Computed values

Task: estimate the DFT (r2SCAN) result for Cs3LaLu2S6 (C2/m) (remark: doubtful).
Answer: mean electron effective mass 0.51 m_e

Task: estimate the SevenNet-l3i5 (machine-learned potential) result for beta-Na3SbS4.
Answer: volume 23.6 Å³/atom
Experiment gives Na3SbS4 (P-421c) a volume of 23.39 Å³/atom (diffraction).